* tantalum tungsten molybdenum phosphide (Ta2W2Mo3P7) (#156), W_Mo^0 (site 2 of 3), 56 atoms per supercell: GAM (remark: doubtful) near-Fermi-level density of states (DOS, window half-width ≈ 0.4 eV) 0.377 states/eV per atom
* magnesium molybdenum nitride (MgMoN2) (#194), Au_Mg, 1 out of 8: PBEsol substitution energy E_sub 6.71 eV
* Heusler NbCo2Ga: WC total magnetic moment per atom 0.50 μB/atom [experiment: saturation moment per atom 0.4475 μB (10 K, magnetization)]
* WP2 (C2/m), Br substituting for P (6-fold site), 1 in 24: r2SCAN lattice parameter along the a axis 8.530 angstrom, lattice constant b 3.227 angstrom, c 7.461 angstrom, average distance from the dopant site to its 6 nearest neighbors 2.667 angstrom, relative change in volume per atom 1.752 %
* Y6MoSb2 (P-62m), (10-10) surface, 21.0 Å film: PBEsol+DMFT largest long-lived d-shell local moment in the paramagnetic state 0.077 μ_B, instantaneous d-shell moment (maximum over sites) 1.829 μ_B, mass enhancement factor 1.012
* Zn2GeSiN4 (#6), N_Zn^0 (4-fold site), 32 atoms per supercell: LDA (remark: doubtful) theoretical largest energy gap near the Fermi level 0.650 eV
* SrCa3Zn2 (P4/mmm), (110) surface, 10.5 Å film: r²SCAN+D3(BJ)-ATM (remark: doubtful: it includes the strain energy of another functional's geometry) E_surf 0.64 J/m²
* HfTa5Mo6 (Immm), (001) surface, 20.4 Å film: PET-MAD-S 1.6 (machine-learned potential) E_surf 2.92 J/m²
* L12 trinickel silicide, Re_Si, 25% Re-doped: HSE06 near-Fermi-level density of states (DOS, window half-width ≈ 0.4 eV) 0.457 states/eV per atom
* Ti4AuAsN2 (#187): PBEsol near-Fermi-level density of states (DOS, window half-width ≈ 0.2 eV) 0.473 states/eV per atom, Hill shear modulus 83.36 GPa, Hill Young's modulus EH 218.6 GPa, second-order elastic constant C11 283.9 GPa, second-order elastic constant C12 139.5 GPa, second-order elastic constant C13 138.5 GPa
* ordered In0.8Ga0.2N (#44), (100) slab, 5.2 Å thin film: SOGGA E_vac − E_CBM 4.47 eV
* lanthanum iridium copper silicide (La2Ir4CuSi3) (#115), V_Ir^0 (site 2 of 3), pure-element reservoirs, 30-atom supercell: PBEsol E_form 2.61 eV
* AgSbS2 (P2/c), (001) surface, 10.8 Å film: HSE06 mean nearest-neighbour distance 2.460 angstrom, slab thickness d between the centres of the outermost atoms 9.319 angstrom, minimum distance between any two atoms 2.385 angstrom
* niobium silicide (Nb10Si7) (#162): r²SCAN+SOC near-Fermi-level density of states (DOS, window half-width ≈ 0.4 eV) 0.465 states/eV per atom
* intermetallic Zr4CoPd (#124): r2SCAN average volume per atom 19.2 A^3/atom
* SrH2S2 (#164), two-dimensional structure, layer count 4: r²SCAN+D3(BJ) reciprocal of the direction-averaged inverse hole effective mass 0.839 m_e
* ZrTe2 (C2/m), (010) surface, 11.6 Å film: optB88-vdW (remark: doubtful: it includes the strain energy of another functional's geometry) E_surf 0.90 J/m²
* TiS2 (titanium disulfide) (#186), two-dimensional structure, layer count 2: r2SCAN E_vac − E_VBM 6.03 eV
* hafnium indium nitride (HfInN2) (#129): HSE06 near-Fermi-level density of states (DOS, window half-width ≈ 0.4 eV) 0.140 states/eV per atom
* Sc4Zr (I4/m): PBEsol average volume per atom 23.1 A^3/atom
* cadmium vanadium oxide (CdVO3) (#62): r²SCAN+D3(BJ) highest spin magnetic moment among all atomic sites 0.784 μ_B
* zirconium palladium telluride (Zr6PdTe2) (#189), (10-10) slab, 13.3 Å thin film: r²SCAN+SOC E_vac − EF 3.68 eV
* Hf4CoZn (P4/mmm): PBEsol average volume per atom 18.0 A^3/atom
* intermetallic HfTaAu (#129): mBEEF (remark: doubtful: it includes the strain energy of another functional's geometry) formation energy from the elements -0.38 eV/atom
* Ge6SiC (#160), V_Si^0, pure-element reservoirs, 32-atom supercell: PET-MAD-S 1.6 (machine-learned potential) E_form 3.41 eV
* intermetallic Y3NiSn5 (#157), V_Sn^0 (9-fold site), pure-element reservoirs, 27-atom supercell: r²SCAN+rVV10 E_form 0.61 eV
* SnH2F2 (#4), Ga_Sn, 1 out of 6: DD-RSH-CAM theoretical energy gap between occupied and unoccupied states 4.028 eV, net spin magnetic moment per cell 1 μ_B
* scandium hafnium nitride (ScHfN) (#156), (11-20) slab, 6.4 Å thin film: PBEsol near-Fermi-level density of states (DOS, window half-width ≈ 0.2 eV) 0.905 states/eV per atom
* intermetallic TiVAl2 (#123), (110) slab, 5.8 Å thin film: SevenNet-l3i5 (machine-learned potential) E_surf 1.75 J/m²
* intermetallic BaZrIr (#129), V_Ba^0, 24 atoms per supercell: r2SCAN near-Fermi-level density of states (DOS, window half-width ≈ 0.4 eV) 0.850 states/eV per atom
* barium zirconium tin oxide (Ba2ZrSnO6) (#139), H_O, 1 out of 18: r²SCAN+D3(BJ) net spin magnetic moment per cell 1 μ_B, highest spin magnetic moment among all atomic sites 0.167 μ_B
* zirconium gallium nitride (Zr2GaN) (#160), (11-20) slab, 9.7 Å thin film: HSE06 theoretical bandgap 0.00 eV